HSE06@PBE gives W₂Mo₂S₇Se (Cm, no. 8) a theoretical widest gap near the Fermi level of 1.318 eV and a theoretical gap between filled and empty levels of 1.318 eV.
DFT-PBEsol gives the (100) surface plane of BaSrRuO₄ (I4mm, no. 107) (5.8 Å film) a mean distance to the nearest neighbour of 2.165 Å, a distance between the film's outermost nuclei of 4.240 Å and a shortest distance between two atoms of 1.944 Å.
DFT-PBEsol gives LiSc₃ (Pm3̄m, no. 221) a formation energy of 0.23 eV per atom.
rev-vdW-DF2 gives AgSb2AlSe5 (P3m1) a lattice constant a of 3.948 Å, a lattice constant c of 15.82 Å, a density of 6.014 g/cm³, a mean distance to the nearest neighbour of 2.738 Å and a mean spacing of the layers of 15.82 Å.
DFT-PBEsol gives PbGeO₃ (C2/m, no. 12) a lattice constant a of 13.51 Å, a lattice constant b of 3.041 Å, a lattice constant c of 7.412 Å, a density of 7.904 g/cm³, a mean distance to the nearest neighbour of 1.940 Å and a β of the conventional cell of 115.3 °. Measurements on PbGeO3 (phase not stated) find a density of 6.54 g/cm³ (single crystal).
rVV10 gives the neutral germanium vacancy (next to 1 S and 2 Se) in SnGe₃SSe₃ (Pm, no. 6) (32-atom cell) a theoretical widest gap near the Fermi level of 0.854 eV and a theoretical gap between filled and empty levels of 0.000 eV.
DFT-PBE predicts that SnGe2SeTe2 (P3m1) has a lowest optical phonon at the zone centre (negative if imaginary) of 47.55 cm⁻¹.
HSE03 gives the (112̄0) surface plane of TiSiC₂ (R3m, no. 160) (4.8 Å film) an ionization energy of 4.42 eV.
PBE+D3(BJ) gives HfSSe (P2/m, no. 10) a lattice constant a of 5.958 Å, a lattice constant b of 3.653 Å and a lattice constant c of 6.323 Å.
PET-OMat-S (machine-learned potential) predicts that Co₂Cu (P2/m, no. 10) has a lowest optical phonon at the zone centre (negative if imaginary) of 104.3 cm⁻¹.
DFT-PBEsol predicts that YMnSi (P4/nmm) has a volume of 17.7 Å³ per atom.
PBE+D3(BJ) predicts that paratellurite (TeO₂) has a volume of 14.8 Å³ per atom. Measurements on it find a volume of 14.70 Å³/atom (diffraction).